Calculated properties

According to HISS, C<sub>4</sub>H<sub>5</sub>N<sub>3</sub>O<sub>5</sub> in P-1, No. 2 (at 2 GPa) (remark: doubtful) has a direction-averaged hole mass m<sub>h</sub> (harmonic mean) of 2.684 m₀.
At the r2SCAN+D3(BJ) level, C<sub>12</sub>H<sub>10</sub>P<sub>2</sub>Te<sub>2</sub> in P1, No. 1 shows a V/N of 13.3 Å³/atom.
According to r2SCAN+D3(BJ), W2Re3S6Se4 in Cm (at 8 GPa) has a N(E) within ~0.4 eV of E<sub>F</sub> of 0.273 states/eV per atom.
According to rVV10, F<sub>2</sub>H<sub>3</sub>NOSSi in P-1, No. 2 (at 0.5 GPa) has a m<sub>e</sub>* of 1.11 m₀.
At the r2SCAN level, Si<sub>5</sub>Sn in P-3m1, No. 164 (on the lattice of GeSi5) shows a N(E) within ~0.4 eV of E<sub>F</sub> of 0.161 states/eV per atom.
According to HSE06, Cu<sub>3</sub>RhSc<sub>4</sub> in P4/mmm, No. 123 has a bulk modulus of 100 GPa.
According to r2SCAN+D3(BJ), C<sub>3</sub>H<sub>5</sub>N<sub>3</sub>O<sub>4</sub> in Cc, No. 9 has a distance from H to its farthest first-shell neighbor of 1.076 angstrom.
At the r2SCAN level, BaN<sub>2</sub>Zr in R-3m, No. 166 (-1.6% biaxial strain in the (10-10) plane) shows a strain energy of 9.375 meV atom⁻¹ and an average in-plane stress (tensile positive) of -5.807 GPa.
At the HSE06+D3(BJ) level, C<sub>10</sub>H<sub>6</sub>As<sub>4</sub>O<sub>4</sub> in Fmmm, No. 69 (-1.2% biaxial strain in the (001) plane) shows a V/N of 14.2 Å³/atom.
According to PET-MAD-S 1.6 (machine-learned potential), V2Pd3 in I4/mmm (remark: without LO-TO splitting) has a highest Γ-point phonon frequency of 276 cm-1.
At the HSE06+D3(BJ) level, C<sub>2</sub>N<sub>2</sub>Se<sub>3</sub> in Pnma, No. 62 (at 2 GPa) shows a calculated E<sub>g</sub> (direct) of 2.831 eV.
At the PBEsol+SOC level, Co<sub>6</sub>IrMo in P4/mmm, No. 123 shows a magnetization M of 0.55 μB/atom.
At the PET-OMat-S (machine-learned potential) level, HfMoSi<sub>4</sub>W<sub>2</sub> in Pmmm, No. 47 (remark: without LO-TO splitting) shows a highest Γ-point phonon frequency of 393 cm-1.
At the PBEsol level, Ni3Pt5Si4 in I-42m (I-42m order with 42% unlike pairs) shows a formation energy from the elements of -0.63 eV/atom.
According to HSE06, Al<sub>2</sub>CHf<sub>2</sub> in R-3m, No. 166 (remark: without LO-TO splitting) has a highest Γ-point phonon frequency of 632 cm-1.
According to SCAN, Co<sub>2</sub>GaGe in Fm-3m, No. 225 (+0.75% uniaxial strain along [111]) has a N(E) within ~0.2 eV of E<sub>F</sub> of 0.325 states/eV per atom, an avg. Fermi velocity v<sub>F</sub> of 6.218 10⁵ m/s, a spin polarisation of the electronic states near the Fermi level of 21.10 %, a largest local magnetic moment (spin contribution) of 0.826 Bohr magnetons, a strain energy of 0.093 meV atom⁻¹ and a tension-positive uniaxial stress of 0.883 GPa.
At the HSE06+D3 level, FPS<sub>3</sub> in Pc, No. 7 shows a m<sub>e</sub>* of 1.71 m₀.
At the r2SCAN+SOC level, AgGa<sub>2</sub>Pd in P4/mmm, No. 123 shows a formation energy from the elements of -0.22 eV/atom.
When IrGe (Pnma) is measured, the formation enthalpy is -66.2 kJ/mol (by direct synthesis calorimetry). According to rev-vdW-DF2, IrGe in P213 (remark: doubtful: it includes the strain energy of another functional's geometry) has a formation energy from the elements of -0.15 eV/atom.
According to r2SCAN, Cd<sub>2</sub>Pb<sub>2</sub>SeTe<sub>3</sub> in Pmm2, No. 25 has a cell length a of 4.384 angstrom, a cell length b of 6.276 angstrom, a cell parameter along the c axis of 8.769 angstrom, a calculated density of 7.577 g cm⁻³ and a nearest-neighbor distance averaged over all atoms of 3.019 angstrom.
According to SOGGA, FePd3 in Pmmn (spins parallel) has a V/N of 13.8 Å³/atom.
According to HSE06, C<sub>8</sub>H<sub>24</sub>N<sub>6</sub>NiO<sub>4</sub> in P-1, No. 2 has a largest local magnetic moment (spin contribution) of 1.679 Bohr magnetons.
At the PBEsol+DMFT level, Co2PtAl3 in P3m1 shows a max. long-lived d moment (PM state) of 1.272 Bohr magnetons, a maximum short-time (τ = 0) d-shell moment of 1.773 Bohr magnetons and a quasiparticle mass enhancement of 2.493.
According to rMS-RPBEl, AlCr<sub>3</sub>Mn<sub>2</sub>S<sub>8</sub> in R-3m, No. 166 (remark: doubtful: it includes the strain energy of another functional's geometry) has a formation energy from the elements of -0.86 eV/atom.
According to MS1, Al<sub>2</sub>CdO<sub>4</sub> in Imma, No. 74 has a calculated E<sub>g</sub> (direct) of 2.678 eV.
According to r2SCAN, Cd<sub>2</sub>GeSe<sub>4</sub> in Ama2, No. 40 has a V/N of 28.1 Å³/atom.
According to PBEsol, Fe<sub>2</sub>MnTi in P4/mmm, No. 123 has a N(E) within ~0.2 eV of E<sub>F</sub> of 1.023 states/eV per atom, an avg. Fermi velocity v<sub>F</sub> of 2.180 10⁵ m/s, a largest local magnetic moment (spin contribution) of 2.288 Bohr magnetons, a spin-orbit-induced magnetic anisotropy energy (positive for an easy axis) of -0.011 meV atom⁻¹, a magnetocrystalline anisotropy energy per unit volume (positive values favor an easy axis) of -0.156 MJ/m³ and a local orbital moment on the most magnetic species of 0.023 Bohr magnetons.
At the HSE06+D3(BJ) level, C<sub>6</sub>H<sub>3</sub>Cl<sub>2</sub>NO<sub>2</sub> in P2<sub>1</sub>/m, No. 11 shows a calculated E<sub>g</sub> (direct) of 3.605 eV.
At the r2SCAN+D3(BJ) level, C14H4S12 in P-1 (+1% uniaxial strain along [010]) shows a m<sub>e</sub>* of 2.52 m₀.
At the HSE06 level, Ba<sub>2</sub>BrGaO<sub>3</sub> in P4/nmm, No. 129 (at 3 GPa) shows a m<sub>e</sub>* of 0.38 m₀.
According to r2SCAN, Ag<sub>2</sub>As<sub>4</sub>Cd<sub>2</sub>LaSc in P3m1, No. 156 (on the lattice of LaScAg2Cd2P4) has a m<sub>e</sub>* of 0.44 m₀.
At the LDA level, Sn2N2Se in P63/mmc shows a N(E) within ~0.2 eV of E<sub>F</sub> of 0.217 states/eV per atom.